## ZrNbAl4 (F-43m), +1% (001) biaxial strain, out-of-plane dimension fixed
LDA results
calculated band gap Eg: 0.0 eV

## CaBr2Cl2 (P-1)
PBE0 results
calculated band gap Eg: 4.3 eV

## chalcopyrite CdSnAs2, ε_biax = +0.8% in the (110) plane
HSE06 results
calculated band gap Eg: 0.3 eV
experiment: unstrained CdSnAs2 (I-42d): band gap = 0.22 eV (polycrystal, 98% dense, thermal activation of high-temperature resistivity)

## FeB2 (P63/mmc)
GGA-PBEsol results
cell volume per atom: 7 Å^3/atom
experiment: FeB2 (P6/mmm): volume = 8.12 Å³/atom (diffraction)

## SrGa2 (P63/mmc)
GGA-PBEsol results
density of states within about 0.4 eV of the Fermi energy: 0.234 states/eV per atom
frequency of the highest optical mode at Γ in the computed cell: 194.7 cm⁻¹
ħω_p (directional average): 2.289 eV
in-plane Drude plasma frequency: 2.506 eV
product of resistivity and electron mean free path, averaged over directions: 52.87 10⁻¹⁶ Ω m²
(ρλ)_ab: 45.84 10⁻¹⁶ Ω m²

## Ruddlesden-Popper Ba2ZrO4 (I4/mmm), -3% biaxial strain in the (001) plane
SevenNet-l3i5+D3(BJ) (machine-learned potential) results
wavenumber of the lowest-lying optical phonon at the Brillouin zone centre (negative if imaginary): 88.73 cm⁻¹

## Ag2CdSnSTe3 (Cm)
r²SCAN results
lattice parameter a: 8.780 Å
b-axis length: 8.970 Å
c-axis length: 7.689 Å
volumetric mass density: 5.713 g/cm3
average nearest-neighbor distance: 2.617 Å
lattice parameter β (conventional cell): 124.2 °

## ordered Cd0.8Zn0.2Se0.2Te0.8 (I-4m2)
SOGGA results
calculated band gap Eg: 0.6 eV

## AgGaSn2 (P4/mmm)
r²SCAN+D3(BJ) results
density of states within about 0.2 eV of the Fermi energy: 0.362 states/eV per atom
average electron speed at the Fermi level: 9.880 10⁵ m/s

## β-MoB (Cmcm), -1.6% biaxial strain in the (001) plane
r²SCAN results
density of states within about 0.2 eV of the Fermi energy: 0.400 states/eV per atom
average electron speed at the Fermi level: 6.375 10⁵ m/s
elastic strain energy: 10.55 meV/atom
average in-plane stress (σxx + σyy)/2 (tensile > 0): -10.60 GPa

## AgZnBiO4 (I-4)
MACE-MPA-0 (machine-learned potential) results
remark: doubtful: it relaxed to a cell whose proportions differ from the given one's by over 8%; without LO-TO splitting
maximum zone-center phonon frequency (no LO-TO splitting): 537 cm⁻¹

## RuTi2 (I4/mmm)
PET-OMAD-S (machine-learned potential) results
elastic stiffness c44: 74.07 GPa
Voigt-Reuss-Hill Poisson ratio ν_VRH: 0.280
polycrystalline P-wave velocity: 5.995 km/s
S-wave velocity of the polycrystalline material: 3.316 km/s
ΘD (elastic): 448.5 K

## Sr3Ca3CoCu2Al3 (Cm), pressurized to 0.5 GPa
r²SCAN results
lattice parameter a: 7.417 Å
b-axis length: 12.80 Å
c-axis length: 8.024 Å
volumetric mass density: 2.975 g/cm3
average nearest-neighbor distance: 2.791 Å
min. Sr–1NN distance: 3.243 Å

## Y5LiS8 (I-4)
MACE-MPA-0 (machine-learned potential) results
ΔHf: -2.0 eV/atom

## Ta2WTi (F-43m)
r²SCAN results
elastic stiffness c44: 65.51 GPa
Voigt-Reuss-Hill Poisson ratio ν_VRH: 0.369
polycrystalline P-wave velocity: 4.400 km/s
S-wave velocity of the polycrystalline material: 2.003 km/s
ΘD (elastic): 261.1 K

## Ca3In2Al (P4/mmm)
GGA-PBEsol results
density of states within about 0.2 eV of the Fermi energy: 0.480 states/eV per atom
isotropic shear modulus μ (Hill approximation): 22.58 GPa
VRH-averaged elastic modulus E: 56.87 GPa
elastic stiffness c11: 49.37 GPa
elastic stiffness c12: 33.05 GPa
elastic stiffness c13: 34.80 GPa

## Cd4S3O (P-43m)
GGA-PBEsol results
polycrystalline P-wave velocity: 4.186 km/s
S-wave velocity of the polycrystalline material: 1.758 km/s
ΘD (elastic): 209.9 K

## Xe (P63/mmc), pressurized to 1.5 GPa
r²SCAN+D3(BJ) results
calculated band gap Eg: 7.1 eV
experiment: Xe (fcc, Fm-3m) at ambient pressure: band gap = 9.3 eV

## HfTiNbCu (P4mm)
r²SCAN results
(ρλ)_ab: 6.554 10⁻¹⁶ Ω m²
product of resistivity and electron mean free path along the c direction: 12.31 10⁻¹⁶ Ω m²

## LaRhGa (C2/m)
r²SCAN+rVV10 results
ΔHf: -0.8 eV/atom

## NbSiAs (P4/nmm)
SG4 results
density of states within about 0.2 eV of the Fermi energy: 0.196 states/eV per atom

## TiPd2Sn (I4/mmm)
WC results
density of states within about 0.2 eV of the Fermi energy: 0.523 states/eV per atom
average electron speed at the Fermi level: 2.858 10⁵ m/s

## ZrSi3C4 (Amm2)
PET-OMAD-S (machine-learned potential) results
ΔHf: 0.0 eV/atom

## Cu2GaSi (P4/mmm)
WC results
density of states within about 0.2 eV of the Fermi energy: 0.336 states/eV per atom

## zinc-blende Si0.5Ge0.5 (F-43m), +1% strain applied along the [110] axis
GFN1-xTB (tight binding) results
elastic strain energy: 0.708 meV/atom
tension-positive uniaxial stress: 1.024 GPa

## Pb2MgS3 (P-3m1)
PET-OMat-S (machine-learned potential) results
elastic stiffness c44: 41.49 GPa
Voigt-Reuss-Hill Poisson ratio ν_VRH: 0.280
polycrystalline P-wave velocity: 3.946 km/s
S-wave velocity of the polycrystalline material: 2.182 km/s
ΘD (elastic): 251.4 K

## Mg3SSe2 (Immm), pressurized to 5 GPa
r²SCAN results
remark: without LO-TO splitting
maximum zone-center phonon frequency (no LO-TO splitting): 291 cm⁻¹

## HfSi5C6 (R3)
GGA-PBEsol results
conduction-band effective mass: 0.44 m₀

## chalcopyrite ZnSnP2 (I-42d)
PET-OMat-S+D3(BJ) (machine-learned potential) results
cell volume per atom: 22 Å^3/atom

## Hf3MoCN3 (Pm-3m)
r²SCAN results
ΔHf: -1.3 eV/atom

## delafossite CuAlO2 (R-3m)
r²SCAN0 results
calculated band gap Eg: 4.5 eV

## Rb2GaScO4 (P2/m)
vdW-DF3-opt1 results
calculated band gap Eg: 2.9 eV